Simulation summary

- NbN (niobium(III) nitride) (P63mc): DFT (LDA) volume 12.7 Å³ per atom [observed: NbN (Fm-3m): volume 10.57 Å³/atom (diffraction)]
- ordered Mg0.6Zn0.4O (I4/mmm): TPSS (remark: doubtful: it includes the strain energy of another functional's geometry) formation energy per atom -2.25 eV per atom
- HfWTi3C5 (R3m), -0.5% biaxial strain in the (0001) plane: PET-OMat-S (machine-learned potential) volume 10.6 Å³ per atom
- Ca2NCl (calcium nitride chloride) (R-3m), -2% [0001] uniaxial strain: HSE06@PBE computed bandgap energy 3.63 eV
- Li3Ag (I4/mmm): DFT-PBEsol formation energy per atom -0.13 eV per atom
- AlBiO4 (I-4): PET-OMAD-S (machine-learned potential) volume 19.4 Å³ per atom
- Ag2CuSn (P-6m2): PET-MAD-S 1.6 (machine-learned potential) arithmetic mean of the Voigt and Reuss shear moduli 18.08 GPa, polycrystalline Young's modulus (Hill) 50.53 GPa, single-crystal elastic constant C11 103.7 GPa, single-crystal elastic constant C12 74.31 GPa, single-crystal elastic constant C13 66.39 GPa, single-crystal elastic constant C33 119.4 GPa
- Ag5Al5Cu2 (P3m1), in the Ag5Cu2In5 lattice: rev-vdW-DF2 (remark: doubtful: a control may not isolate what it is meant to, or may not be quite as described) nearest-neighbor distance averaged over all atoms 2.724 Å, mean first-shell distance ⟨R⟩ for the Al site 2.987 Å
- InN4Y3 (R-3m), -0.8% [0001] uniaxial strain: r2SCAN0 computed Eg (direct) 3.518 eV
- AlInO3 (R-3c): HSE06@PBE computed Eg (direct) 3.474 eV
- ordered Zr0.5Hf0.5H2 (C2/m): MACE-MPA-0 (machine-learned potential) (remark: doubtful: it relaxed to a cell whose proportions differ from the given one's by over 8%; without LO-TO splitting) highest optical phonon frequency at Γ 1250 cm-1
- ordered CdS0.2Te0.8 (R3m), uniaxial [11-20] strain of +1.6%, laterally clamped: DFT-PBEsol energy difference ΔE with respect to the unstrained lattice 1.346 meV atom⁻¹, tension-positive uniaxial stress 1.033 GPa
- AlAs2BiGa2 (I-4m2): DFT-PBE formation energy per atom -0.22 eV per atom
- hexagonal gallium monophosphide, +2.4% [11-20] uniaxial strain: GFN1-xTB (tight binding) volume 22.8 Å³ per atom [observed: unstrained GaP (F-43m): volume 20.24 Å³/atom (diffraction)]
- Cl6FeSc, two-dimensional (2D) nanosheet, +1% in-plane biaxial strain: DFT-PBEsol magnetic moment 0.62 μB per atom
- Y2ScAlO6 (P-6m2), +1% biaxial strain in the (0001) plane: DFT-r2SCAN (remark: without LO-TO splitting) highest optical phonon frequency at Γ 861 cm-1
- N6Sc5Y (P2/m): PET-OMAD-S (machine-learned potential) arithmetic mean of the Voigt and Reuss shear moduli 152.2 GPa, polycrystalline Young's modulus (Hill) 361.8 GPa
- Ag3Bi2O6Sb (P-3m1): DFT-r2SCAN ρ 8.773 g cm⁻³, nearest-neighbor distance averaged over all atoms 2.432 Å, lattice parameter a 3.548 Å, unit-cell parameter c 16.66 Å, O-site bond length averaged over the 6 nearest neighbours 2.478 Å
- Al3NP2 (P3m1), on the lattice of Ga3NP2: DFT-PBEsol single-crystal elastic constant C44 42.87 GPa, polycrystalline Poisson's ratio ν (Hill average) 0.297, longitudinal wave velocity of the polycrystalline aggregate 7.872 km/s, transverse acoustic velocity vT in polycrystalline form 4.232 km/s, Debye temperature from elastic constants 546.1 K
- Cu3Pd3Sn2 (R3m): PET-OMat-S (machine-learned potential) volume 15.5 Å³ per atom
- FFeO3Se (P21/c): PBE+U computed k-mesh bandgap (can be wider than the actual bandgap, values under 0.1 eV given as 0) 2.73 eV
- ordered Si0.5Ge0.25Sn0.25 (Pmm2): DFT-PBE volume 24.7 Å³ per atom
- Mn2PbSeTe2 (Imm2): DFT-r2SCAN volume 34.3 Å³ per atom
- CoNi5O6 (P-3m1), under biaxial strain of +2.4% in the (0001) plane, other dimensions fixed: DFT-PBEsol density of states within about 0.4 eV of the Fermi energy 0.333 states/eV per atom, spin polarization near the Fermi level -59.36 %, maximum atom-resolved spin moment 2.357 Bohr magnetons, energy difference ΔE with respect to the unstrained lattice 12.85 meV atom⁻¹, direction-averaged in-plane stress σip (positive for tension) 10.27 GPa
- PdTiZn2 (Fm-3m): PET-MAD-S 1.6 (machine-learned potential) volume 14.3 Å³ per atom
- CsMnI3 (P63/mmc): revTPSS maximum atom-resolved spin moment 4.334 Bohr magnetons [observed: ordered moment 3.7 μB (powder, for Mn, neutron diffraction)]
- ordered Zr0.5Ti0.5N (R-3m): DFT-PBE formation energy per atom -1.70 eV per atom
- CoIrSi2 (Pmn21): DFT (LDA) formation energy per atom -0.69 eV per atom
- TiNbSi4 (F222), -2.25% biaxial strain in the (001) plane: DFT-PBE density of states within about 0.2 eV of the Fermi energy 0.267 states/eV per atom
- GaSb2Y (C2221): PET-OMat-S (machine-learned potential) formation energy per atom -0.59 eV per atom
- AlLaO6Sc2 (R3), in the Sc2InAlO6 lattice: DFT-r2SCAN (remark: doubtful) me* 2.55 m_e
- HfS2Se2Sn (P3m1): rev-vdW-DF2 volume 24.1 Å³ per atom